## CuAgZnBr4 (P222)
GGA-PBEsol results
atomic volume: 27 A^3/atom

## Ba2Sc2Au2Te5Se (Pm)
GGA-PBEsol results
atomic volume: 29 A^3/atom

## Mg2GeO4 (Pbam)
HSE results
atomic volume: 10 A^3/atom
experiment: Mg2GeO4 (Fd-3m): volume = 10.01 Å³/atom (diffraction)

## Mn2ClI5 (Amm2)
r2SCAN+rVV10 results
atomic volume: 33 A^3/atom

## Ti5V3N2 (I4/mmm)
GGA-PBEsol results
atomic volume: 13 A^3/atom

## Y3PdAg2 (P4/mmm)
GGA-PBEsol results
atomic volume: 22 A^3/atom

## TiVRhGa (F-43m)
MACE-MPA-0 (machine-learned potential) results
atomic volume: 14 A^3/atom

## InGa4P2As3 (I-4m2)
PET-OMat-S (machine-learned potential) results
atomic volume: 24 A^3/atom

## TiAuAl (P-6m2)
r²SCAN results
atomic volume: 16 A^3/atom

## Au2MgGeS3Se (Cm)
r²SCAN results
atomic volume: 23 A^3/atom

## CdHg2SeTe2 (Imm2)
MACE-MPA-0 (machine-learned potential) results
atomic volume: 35 A^3/atom

## BaNi2Si (P6_3/mmc)
r2SCAN+rVV10 results
atomic volume: 19 A^3/atom

## Ba2Bi2LiAgS2Se4 (Amm2)
GGA-PBEsol results
atomic volume: 26 A^3/atom

## Fe3Al2 (Fdd2)
GGA-PBEsol results
atomic volume: 12 A^3/atom

## VSn2Se6 (R-3)
rev-vdW-DF2 results
atomic volume: 24 A^3/atom

## Ag2Al3 (C2/m)
EAM (force field) results
remark: doubtful: it relaxed to a cell whose proportions differ from the given one's by over 8%
atomic volume: 17 A^3/atom

## FrK2Au3Bi2 (R-3m)
r²SCAN results
atomic volume: 34 A^3/atom

## TaNb2Ge6 (C222)
r2SCAN+SOC results
atomic volume: 16 A^3/atom

## Co4ZnAl5 (P4/mmm)
MACE-MPA-0 (machine-learned potential) results
atomic volume: 12 A^3/atom

## Sc2BiSbTe6 (Pm)
HSE06+D3 results
atomic volume: 31 A^3/atom

## SnSi5N8 (Pm)
HSE results
atomic volume: 11 A^3/atom

## LiCuAg2ZrSe4 (P-42m)
GGA-PBEsol results
atomic volume: 24 A^3/atom

## SnSe (I4/m)
r²SCAN results
atomic volume: 34 A^3/atom
experiment: SnSe (Fm-3m): volume = 27.27 Å³/atom (diffraction)

## Y8IrZn2 (C2/m)
r²SCAN results
atomic volume: 27 A^3/atom

## La2Au3AgAl4 (P-4m2)
HSE results
atomic volume: 21 A^3/atom

## Ba2SrZn (P4mm)
MACE-MPA-0 (machine-learned potential) results
atomic volume: 46 A^3/atom

## LiVF6 (C2/m)
r2SCAN+D3(BJ) results
atomic volume: 12 A^3/atom

## Hg2SiGeO6 (R-3)
TM results
atomic volume: 10 A^3/atom

## Cu7Al6 (R-3m)
r²SCAN results
atomic volume: 13 A^3/atom

## Na2LaYTe2S2 (P2/m)
vdW-DF2 results
atomic volume: 31 A^3/atom

## Sn3Si3N8 (Cc)
GGA-PBEsol results
atomic volume: 13 A^3/atom

## Sr5Ta2Sb2O15 (P3m1)
r²SCAN results
atomic volume: 13 A^3/atom